rutile NiF2 (P42/mnm), +1.6% biaxial strain in the (001) plane | DFT-HSE06 | magnetization M: 0.0 μB per atom
monoclinic W3MoS2Se6 (Pm, monoclinic), +3% [010] uniaxial strain | optB88-vdW | directionally averaged hole effective mass (harmonic mean): 0.829 m0 | strain energy E_s: 9.500 meV atom⁻¹ | uniaxial stress σ (positive in tension): 4.751 GPa
rhombohedral Ga6AlP2As5 (R3m, rhombohedral), +1% [0001] uniaxial strain | SevenNet-0 (machine-learned potential) | cell volume per atom: 23 Å³/atom
orthorhombic InBO3 (indium borate) (Pmmn, orthorhombic) | MACE-MPA-0 (machine-learned potential) (remark: without LO-TO splitting) | highest optical phonon frequency at Γ: 1482 cm⁻¹
CoNi3Si4 (R3) | DFT-PBEsol | density of states N(E) averaged over approximately E_F ± 0.2 eV: 0.275 states/eV per atom
rhombohedral PbAl2ZrO6 (R32, rhombohedral) | SevenNet-l3i5 (machine-learned potential) (remark: without LO-TO splitting) | highest optical phonon frequency at Γ: 740 cm⁻¹
wurtzite aluminum phosphide (P6_3mc, hexagonal) | WC | elastic stiffness constant C33: 172.5 GPa | elastic stiffness constant C44: 35.90 GPa | Poisson's ratio (Voigt–Reuss–Hill average): 0.284 | hardness (Vickers, empirical estimate): 6.657 GPa | longitudinal wave velocity of the polycrystalline aggregate: 7.888 km/s | shear sound speed (polycrystalline): 4.333 km/s; vs experiment: AlP (zincblende, F-43m): Knoop hardness 500 kgf/mm²
wurtzite GaP (P63mc) | DFT-r2SCAN | ΔE relative to the ZB phase: 9.62 meV atom⁻¹
monoclinic CoNiSi4 (C2/m, monoclinic), (001) biaxial strain, ε = +3% | GFN1-xTB (tight binding) | cell volume per atom: 14 Å³/atom
monoclinic RuCo5 (P2/m, monoclinic), -1% [010] uniaxial strain | DFT-PBE | magnetization M: 1.4 μB per atom
orthorhombic Pb2ZrGeO6 (Amm2, orthorhombic) | DFT-PBEsol | static k value: 57
trigonal CaHfS3 (calcium hafnium sulfide) (P3m1, trigonal) | PET-MAD-S 1.6 (machine-learned potential) (remark: doubtful: it relaxed to a cell whose proportions differ from the given one's by over 8%) | cell volume per atom: 22 Å³/atom
2H-tungsten disulfide (P6_3/mmc, hexagonal), at a pressure of 0.5 GPa | GFN1-xTB (tight binding) | calculated lowest direct bandgap: 2.174 eV; vs experiment: WS2 (P63/mmc) at ambient pressure: smallest direct gap 2.0 eV (300 K, A exciton transition energy, exciton binding not added)
trigonal Rb2Mn2Ge2O7 (P-31m, trigonal) | DFT-r2SCAN | magnetization M: 0.0 μB per atom
YLuSc2O6 (P-6m2) | r2SCAN0 | calculated bandgap: 5.9 eV
hexagonal ZrCrN2 (P-6m2, hexagonal) | PET-OMat-S (machine-learned potential) (remark: without LO-TO splitting) | highest optical phonon frequency at Γ: 596 cm⁻¹
monoclinic CdZnSSe (Cm, monoclinic), (010) biaxial strain, ε = -3% | DFT-PBE | directionally averaged hole effective mass (harmonic mean): 0.309 m0 | strain energy E_s: 13.04 meV atom⁻¹ | direction-averaged in-plane stress σ_ip (positive for tension): -2.617 GPa
wurtzite beryllium selenide | GW (G₀W₀@PBEsol) | calculated bandgap: 4.4 eV; vs experiment: BeSe (adamantine, F-43m): band gap 4.3 eV (300 K)
CoZnO2 (Cm) | MACE-MPA-0 (machine-learned potential) | softest optical mode frequency at q = 0 (negative if unstable): 89.06 cm⁻¹
wurtzite AlN (P63mc), -0.75% biaxial strain in the (0001) plane | DFT-PBEsol (remark: without LO-TO splitting) | highest optical phonon frequency at Γ: 719 cm⁻¹; vs experiment: AlN (F-43m): highest zone-centre phonon 646 cm⁻¹ (film, infrared spectroscopic ellipsometry)
orthorhombic TaNbW2 (Pmmm, orthorhombic) | WC | density of states N(E) averaged over approximately E_F ± 0.2 eV: 0.722 states/eV per atom | ⟨v_F⟩: 6.390 10⁵ m/s
CrSe (F-43m) | DFT-PBEsol | ΔH_f: 0.0 eV/atom
monoclinic GaAlAs2 (Cm, monoclinic), -1.5% [100] uniaxial strain | CHGNet 0.3.0 (machine-learned potential) | strain energy E_s: 0.465 meV atom⁻¹ | uniaxial stress σ (positive in tension): -0.425 GPa
orthorhombic MgCuO2 (Pmn2_1, orthorhombic) | PET-OMat-S (machine-learned potential) | cell volume per atom: 12 Å³/atom
PbSnAs2 (R3m) | DFT (LDA) | cell volume per atom: 32 Å³/atom
orthorhombic TaNb3AsP3 (Pmm2, orthorhombic) | DFT-PBEsol | maximum first-shell bond length around tantalum: 2.539 Å
cubic Li2O (lithium oxide) (Fm-3m, cubic), at a pressure of 3 GPa | DFT-PBE | cell volume per atom: 8 Å³/atom; vs experiment: Li2O (Fm-3m) at ambient pressure: volume 8.22 Å³/atom (diffraction)
trigonal Ge2Sc2S5 (P-3m1, trigonal) | rev-vdW-DF2 | effective mass of electrons: 0.38 m0
TaSnS4, two-dimensional structure | DFT (LDA) | density of states N(E) averaged over approximately E_F ± 0.2 eV: 0.412 states/eV per atom
monoclinic MnFe2Ni3 (P2/m, monoclinic) | MACE-MPA-0 (machine-learned potential) (remark: without LO-TO splitting) | highest optical phonon frequency at Γ: 269 cm⁻¹
monoclinic TaMoSe4 (P2/m, monoclinic) | rev-vdW-DF2 | crystal density: 7.796 g/cm^3 | mean distance to the closest neighbouring atom: 2.574 Å | a-axis length: 5.865 Å | b-axis length: 3.396 Å | lattice parameter c: 6.341 Å | conventional unit cell angle β: 90.25 degrees
beta-molybdenum disilicide, (0001) biaxial strain, ε = +1% | DFT-PBE | cell volume per atom: 14 Å³/atom; vs experiment: unstrained MoSi2 (I4/mmm): volume 13.42 Å³/atom (diffraction)